Calculated properties

LDA predicts that a diamond-cubic Ge(001) slab (Fd-3m, no. 227) (10.0 Å film with H-terminated surfaces) has a CBM depth below vacuum of 3.16 eV.

PBE gives a N-on-O substitution (site 3 of 3) in O6Si2Ti (C2, no. 5) (1/24 substitution) an energy of substitution of 5.34 eV.

optB88-vdW predicts that ordered GaP0.2As0.8 (R3m, no. 160) has a hole effective mass mh* harmonically averaged over directions of 0.086 mₑ.

PET-MAD-S 1.6 (machine-learned potential) predicts that the (0001) surface of Fe2S3 (R-3c) (4.6 Å film) has a specific surface energy of 1.01 J/m².

PBE0@PBE predicts that Sb2Te3 (Pnma, no. 62) (remark: doubtful) has a calculated band gap of 1.26 eV. In experiments on Sb2Te3 (phase not stated), the band gap is 0.3 eV (approximate value, p-type).

optB88-vdW predicts that the (100) surface plane of cadmium tin oxide (CdSnO3) (C2/m, no. 12) (5.8 Å thin film) has an IP of 7.09 eV.

PBE gives an AsNbPV(100) slab (Imm2, no. 44) (8.3 Å thin film) an electronic DOS in a window of about ±0.2 eV centered on the Fermi energy of 0.996 states/eV per atom.

rigid-ion Morse (force field) predicts that GeO6Si2 (C2, no. 5) has a ΔE_mix vs. P3121 SiO2 and P3121 GeO2 of 7.774 meV/atom.

PBEsol predicts that the (101) surface plane of rutile (O2Ti) (7.4 Å thin film) has an average nearest-neighbor distance of 1.851 angstrom, a film thickness measured between the outermost atomic centers of 6.322 angstrom and a shortest interatomic distance of 1.785 angstrom.

PBE+D3 predicts that AsGaInN (R3m, no. 160) (remark: doubtful) has a mean Fermi velocity ⟨vF⟩ of 3.744 10⁵ m/s.

MACE-MPA-0+D3(BJ) (machine-learned potential) predicts that Pb substituting for Li in NaLiNb2O6 (R3) (1 in 4) has an energy of substitution of 2.07 eV.

MACE-MPA-0 (machine-learned potential) predicts that MoGeSi (I4mm) (remark: without LO-TO splitting) has a maximum zone-center phonon frequency (no LO-TO splitting) of 317 1/cm.

PBE gives cubic SrZrO3 (Pm-3m) a volume of 14.5 A^3/atom. Experiment gives SrZrO3 (Pnma) a volume of 13.79 Å³/atom (diffraction).

LDA gives NbMoS2Se2 (P-6m2) (remark: doubtful) an electronic DOS in a window of about ±0.4 eV centered on the Fermi energy of 0.417 states/eV per atom.

rSCAN gives a P-on-O substitution (site 5 of 6) in potassium tantalum niobium oxide (K2TaNbO6) (Pm, no. 6) (16.7% P doping) (remark: doubtful: the moment doesn't fit the electron count, so bands are partly filled on this k-mesh) a calculated HOMO-LUMO gap of 0.000 eV.

r2SCAN predicts that the (11-20) surface of InGaN2 (R3m) (6.8 Å film) (remark: doubtful: it includes the strain energy of another functional's geometry) has a specific surface energy of 1.46 J/m².